DFT results

Calculations on AlCu16Si7Te32YZn7 (Cm) with HSEsol yield a volume per atom of 26 Å^3/atom.
With r²SCAN+rVV10, we obtain for AlBiO3 (R-3) a magnetic moment per atom of 0.0 μ_B/atom.
With hybrid DFT (HSE06), we obtain for H6MoSr2 (R-3m) a calculated bandgap energy of 1.1 eV.
Calculations on lanthanum oxynitrate (10-10) (P-62c) with HSE06, with the vacuum from r²SCAN yield a HSE06 ionization potential of the most stable surface of 5.73 eV.
With DFT (r2SCAN), we obtain for CGaGeTiV (100) (Pnma) an E_surf of 1.4 J/m^2.
Calculations on BInPd8 (2-1-11) (P-31m) with DFT (r2SCAN) yield a workfunction of 4.9 eV.
With r²SCAN+DMFT at 600 K, paramagnetic, we obtain for As2O9V3 (P4bm) (double counting: following, kelvin: 600) a calculated paramagnetic-phase band gap from dynamical mean-field theory of 1.6 eV, a maximum single-axis long-lived local moment of the paramagnetic phase from DMFT of 1.03 Bohr magnetons and a maximum root-mean-square z component of the instantaneous local moment in DMFT of 1.59 Bohr magnetons.
Calculations on orthorhombic magnesium germanium nitride with hybrid DFT (HSE06) yield a heat of formation of -0.6 eV atom⁻¹.
With DFT (r2SCAN), we obtain for CoLa2O6V (P2_1/c) a volume per atom of 12 Å^3/atom.
Calculations on the (110) surface of BeGeN2 (I-42d) with DFT (r2SCAN) yield an E_vac − E_VBM of 6.2 eV.
Calculations on As6Pt7Sc4 (Im-3m) with DFT (r2SCAN) yield a magnetic moment per atom of 0.0 μ_B/atom.
With r²SCAN+U, we obtain for lithium iron(III) oxide (Pna2_1) a shear modulus G of 41 GPa and a Young's modulus of elasticity of 106 GPa.
With an optimally tuned hybrid with spin-orbit coupling, we obtain for scheelite zirconium germanate a calculated bandgap energy of 6.5 eV.
Calculations on Bi8Pb9Te9 (Amm2) (nonmagnetic calculation) with r²SCAN+rVV10 yield a heat of formation of -0.3 eV atom⁻¹.
Calculations on the (010) surface of Cu2SnS3 (Cc) with DFT (r2SCAN) yield an E_surf of 0.4 J/m^2.
Calculations on the neutral V_Bi defect in Bi7LaO24SbSc7 (R3) with DFT (r2SCAN) yield a M_tot(with vacancy) − M_tot(pristine) of 1 Bohr magnetons.
With DFT (r2SCAN), we obtain for BiHf2LuPt3Sn2 (P-4m2) a magnetic moment per atom of 0.0 μ_B/atom.
Calculations on Li8MgNi (P4/nmm) with DFT (r2SCAN) yield a mass density of 1.20 g/cm³, an energy relative to competing phases of 37 meV per atom, a cohesion energy of 1.89 eV atom⁻¹ and an electronic density of states at the Fermi level N(E_F) of 0.45 per eV per atom.
With DFT (r2SCAN), we obtain for In5N6Nb4Zr5 (P3m1) a heat of formation of -1.1 eV atom⁻¹.
With DFT (r2SCAN), we obtain for the neutral V_N defect in Hf4N5Sc (R-3m) a M_tot(with vacancy) − M_tot(pristine) of 0.00 Bohr magnetons.
With hybrid DFT (HSE06), we obtain for calcite-type indium borate a calculated bandgap energy of 4.7 eV. When it is measured, the band gap is 5.3 eV (calcite type, powder).
Calculations on N2O2Si5 (P2_1) with DFT (r2SCAN) yield a volume per atom of 15 Å^3/atom.
Calculations on α-gadolinium sesquisulfide with DFT (r2SCAN) yield an incompressibility of 82 GPa.
With DFT (r2SCAN), we obtain for AlNiPd4Pt8 (R-3m) a shear modulus G of 67 GPa and a Young's modulus of elasticity of 184 GPa.
With DFT (r2SCAN), we obtain for HfPb2Ti (I4/mmm) a volume per atom of 22 Å^3/atom.
With r²SCAN+rVV10, we obtain for BeCd2S4Zn (I-4) an incompressibility of 75 GPa.
Calculations on Bi2CuSb2 (01-18) (R-3m) with r²SCAN+D4 yield an E_surf of 0.4 J/m^2.
With r²SCAN+rVV10, we obtain for CaCo2O4 (P2/m) a shear modulus G of 98 GPa and a Young's modulus of elasticity of 247 GPa.
With DFT (r2SCAN), we obtain for AlKNaNi2Rh2Si3 (P4mm) a volume per atom of 18 Å^3/atom.
Calculations on Ir6Zn (I4/mmm) with DFT (r2SCAN) yield a magnetic moment per atom of 0.0 μ_B/atom.
With DFT (r2SCAN), we obtain for high-temperature clinoenstatite (magnesium metasilicate) a volume per atom of 11 Å^3/atom. As measured, MgSiO3 (Pbca) has a volume of 10.39 Å³/atom (diffraction).
With DFT (r2SCAN), we obtain for barium indate (010) (Pbam) an E_vac − E_VBM of 4.8 eV.